Computed values

formula	space group	system	theory	result	lab value
BeGeP2	I-42d	-	r²SCAN	magnetic moment 0.00 μ_B/atom	-
HIO	Pnma, #62	-	r²SCAN+D4	volume 21.5 Å^3/atom	-
Ga<sub>2</sub>Sb(PO<sub>4</sub>)<sub>3</sub>	C2, #5	-	r²SCAN	magnetic moment 0.00 μ_B/atom	-
lithium sodium carbonate	P-62m, #189	-	HSE06+D3	volume 10.7 Å^3/atom	NaLiCO3 (P1): volume 10.78 Å³/atom (295 K, diffraction)
RaHfS<sub>3</sub>	Pnma, #62	-	r²SCAN+rVV10	mass density 6.62 g/cc; E<sub>hull</sub> (compound itself excluded from the hull) 28 meV per atom; cohesive energy 5.63 eV per atom	-
moncheite (platinum ditelluride)	-	-	isotropic Eliashberg theory in PBEsol	superconducting transition temperature from isotropic Eliashberg theory 0.0 K	-
Li2CoO3	Fddd	-	r²SCAN+U	formation energy -1.68 eV per atom	-
InGaSeS	P6<sub>3</sub>mc, #186	-	rev-vdW-DF2	mass density 4.74 g/cc; E<sub>hull</sub> (compound itself excluded from the hull) 36 meV per atom	-
Ni<sub>7</sub>CuP<sub>16</sub>	P-1, #2	-	r²SCAN	formation energy -0.36 eV per atom	-
half-Heusler TiRuSb	-	-	r²SCAN+rVV10	magnetic moment 0.28 μ_B/atom	-
Na<sub>2</sub>ZnS<sub>2</sub>	Ibam, #72	-	an independent-particle absorption spectrum (r²SCAN+rVV10, shifted to HSE06's gap)	birefringence at a wavelength of 589 nm 0.097; real part of the complex refractive index at 589 nm 2.12; calculated energy of the absorption threshold above the fundamental gap 0.04 eV	-
double perovskite cesium silver indium bromide	-	-	r²SCAN+rVV10, with polar phonons by Feynman's polaron	effective mass of the large electron polaron 0.289 m₀; m<sub>pol</sub>* (large hole polaron) 1.263 m₀	-
Ba<sub>4</sub>Pd<sub>3</sub>Si<sub>2</sub>P<sub>3</sub>	R3, #146	-	r²SCAN	root mean square Fermi velocity 2.92 10⁵ m/s	-
LuNiP	P-6m2, #187	-	r²SCAN	formation energy -1.29 eV per atom	-
potassium hexabromoselenate	Fm-3m, #225	-	r²SCAN	magnetic moment 0.00 μ_B/atom	-
CuMo<sub>3</sub>Te<sub>4</sub>	P-1, #2	compare: mixture	RPBE	RPBE equilibrium volume 24.50 Å^3/atom; RPBE formation energy -0.135 eV per atom	-
Na<sub>2</sub>Cd<sub>2</sub>SnAs	P4mm, #99	-	r²SCAN	mass density 5.11 g/cc; E<sub>hull</sub> (compound itself excluded from the hull) 29 meV per atom; cohesive energy 2.07 eV per atom; density of states at the Fermi level 0.14 per eV per atom	-
Ti<sub>4</sub>N<sub>5</sub>	I4/m, #87	-	phonons alone in r²SCAN, at 300 K	mean free path of conduction electrons at 300 K with the r2SCAN meta-GGA 2.9 nm	-
Nowotny–Juza lithium zinc arsenide	-	-	r²SCAN	magnetic moment 0.00 μ_B/atom	-
potassium trichloride	C2/m, #12	-	r²SCAN	optical dielectric constant calculated with r2SCAN 3.49	-
KHgSbSe3	P213	-	r²SCAN+rVV10	lowest exciton binding energy including phonon screening 0.1689 eV; lowest-exciton radius r<sub>exc</sub> including lattice polarization 6.7 Å; phonon energy ħω below which 90% of the lattice screening arises 28 meV; relative weakening of the lowest-lying exciton's binding by ionic polarisation 26 %; direct-exciton binding energy E<sub>b</sub> divided by the energy ħω of the highest polar modes 6.13	-
Cu<sub>2</sub>PdSn	F-43m, #216	-	r²SCAN+rVV10	mass density 10.01 g/cc; E<sub>hull</sub> (compound itself excluded from the hull) 103 meV per atom; cohesive energy 4.21 eV per atom; density of states at the Fermi level 0.30 per eV per atom	-
LaAg(CO<sub>3</sub>)<sub>2</sub>	R3, #146	-	PBEsol, Reuss's bound at 300 K	PBEsol Reuss bulk modulus K<sub>R</sub> at 300 K 40 GPa	-
TiBF	P-3m1, #164	-	r²SCAN+rVV10, from the optical spectrum	ω<sub>p</sub>,intra 3.41 eV	-
CsAsO2	Cc	-	r²SCAN+rVV10	mass density 4.55 g/cc; E<sub>hull</sub> (compound itself excluded from the hull) 12 meV per atom; cohesive energy 4.04 eV per atom	-
LiLa3Bi5	P63/mcm	-	LDA	formation energy -0.81 eV per atom	-
gallium arsenate	I-4, #82	-	HSE06	magnetic moment 0.00 μ_B/atom	-
Rb<sub>2</sub>K<sub>5</sub>MgSn	P-6m2, #187	-	r²SCAN	magnetic moment 0.00 μ_B/atom	-
IrPtCuBe	P4/nmm, #129	-	PBEsol	volume 12.0 Å^3/atom	-
MoOCl4	P-1	-	the Bethe-Salpeter equation (on r²SCAN's bands)	total oscillator strength f<sub>tot</sub> of the first bright exciton 0.62 per nm³; singlet–triplet exchange splitting of the lowest exciton 787.5 meV; lowest singlet exciton binding energy from the Bethe–Salpeter equation 1.338 eV; splitting between the lowest singlet and the lowest bright exciton 309 meV	-
silicon disulfide	P2<sub>1</sub>/c, #14	-	vdW-DF-cx	mass density 2.26 g/cc; E<sub>hull</sub> (compound itself excluded from the hull) -416 meV per atom	SiS2 (orthorhombic, Ibam): density 2.02 g/cm³
LiPb2InSe4	P2/m	-	r²SCAN+rVV10	magnetic moment 0.00 μ_B/atom	-